Simulation summary

PBE+D3(BJ) run on CuSe in P4/nmm, sheet, 2 layers finished: density of electronic states g(E) within roughly 0.2 eV on either side of the Fermi level = 0.739 states/eV per atom
DFT-LDA run on WNb in Cmmm, (100) surface, 9.6 Å film finished: work function = 4.17 eV
DFT-LDA run on CaGa2Sb2(11-20) in R-3m, 8.7 Å thick finished: ionization potential (IP) = 4.10 eV
WC run on Ge5SiN8 in Pm, Ga substituting for Ge (Ga_Ge) (site 1 of 5), 1 of 10 replaced finished: calculated maximum bandgap in the neighbourhood of the Fermi energy = 2.493 eV, calculated energy of the lowest unoccupied state relative to the highest occupied state = 0.000 eV
PBE+D3(BJ) run on Sn3SiC4 in P-43m (remark: doubtful: it includes the strain energy of another functional's geometry) finished: E_f = 0.53 eV per atom
rev-vdW-DF2 run on CdZn2Se3 in P3m1, Te substituting for Se (next to 4 Zn), 1 in 12 finished: calculated maximum bandgap in the neighbourhood of the Fermi energy = 0.573 eV, calculated energy of the lowest unoccupied state relative to the highest occupied state = 0.573 eV
PET-OMAD-S (machine-learned potential) run on MgZnSi2N4 in Pc finished: V/N = 10.5 Å^3/atom
HSE06+D4 run on Hg2ZnS2Se(11-20) in P3m1, 4.2 Å thick finished: ionization potential (IP) = 6.30 eV
MS2 run on KAu5 in P6/mmm, Ba substituting for K (Ba_K), 1 of 6 replaced (remark: doubtful: it includes the strain energy of another functional's geometry) finished: energy of substitution = -1.63 eV
GGA-PBEsol run on YCo4B in P6/mmm, Ca substituting for Y (20-fold site), 1 in 6 finished: energy of substitution = 1.34 eV
GGA-PBE run on HfNbCN(110) in P4/mmm, 6.7 Å thick (remark: doubtful) finished: density of electronic states g(E) within roughly 0.2 eV on either side of the Fermi level = 0.440 states/eV per atom
GGA-PBE run on BaHfAl4 in F-43m finished: lattice parameter a = 7.986 angstrom
GGA-PBEsol run on Cr in Im-3m (remark: doubtful) finished: density of electronic states g(E) within roughly 0.4 eV on either side of the Fermi level = 0.728 states/eV per atom, direction-averaged Drude plasma frequency = 7.357 eV, orientation-averaged ρλ product = 5.705 10⁻¹⁶ Ω m²
PBE+D3(BJ) run on SnGeS2Se2 in Pm finished: lowest ω_opt(Γ) (< 0 if imaginary) = 73.40 cm⁻¹
GGA-PBEsol run on In2NS in R-3m, neutral S-on-N antisite defect (S_N), 28-atom host supercell finished: density of electronic states g(E) within roughly 0.4 eV on either side of the Fermi level = 0.257 states/eV per atom
GGA-PBE run on zinc-blende ZnSe(110), 4.0 Å thick finished: E_vac − E_CBM = 3.31 eV; vs experiment: electron affinity 4.12 eV ((110) face, photoemission ionisation energy minus band gap)
DFT-LDA run on hexagonal MoTe2, neutral Mo-on-Te antisite defect (Mo_Te), in-plane strain: +1% biaxial, plane: (0001), cell size: 24 atoms, μ_Mo at the Mo-rich limit (remark: doubtful: it includes the strain energy of another functional's geometry) finished: E_form = 4.10 eV
DFT-LDA run on Cd4Zn4SbSe5Te2 in Pmm2, distant pair finished: largest single-site spin moment (m_max) = 0.000 μB
r²SCAN run on HfNbAl6 in C2/m finished: density of electronic states g(E) within roughly 0.4 eV on either side of the Fermi level = 0.242 states/eV per atom
GGA-PBE run on HfZrTi2S8 in P2 finished: mh* (harmonic average over directions) = 0.251 m₀, polycrystalline shear modulus in the Voigt-Reuss-Hill approximation = 39.11 GPa, VRH Young's modulus = 95.46 GPa, highest phonon frequency at q = 0 for the cell used in the calculation = 379.6 cm⁻¹, excess enthalpy over a mechanical mixture of P21212 ZrTiS4 and P21212 HfTiS4 = 0.077 meV atom⁻¹
optB88-vdW run on HfSiTe in P4/nmm, Zr substituting for Hf, 12.5% Zr finished: density of electronic states g(E) within roughly 0.4 eV on either side of the Fermi level = 0.223 states/eV per atom
GGA-PBEsol run on β-Ga2O3 in C2/m, F substituting for O (F_O) (site 3 of 3), 1 of 18 replaced finished: energy of substitution = 0.79 eV
GGA-PBEsol run on ScAlO3 in R3 finished: calculated maximum bandgap in the neighbourhood of the Fermi energy = 4.543 eV, calculated energy of the lowest unoccupied state relative to the highest occupied state = 4.543 eV
DFT-LDA run on GeBiSbTe4 in R3m finished: elastic constant C44 = 37.56 GPa, Poisson's ratio from the Hill-averaged bulk and shear moduli = 0.234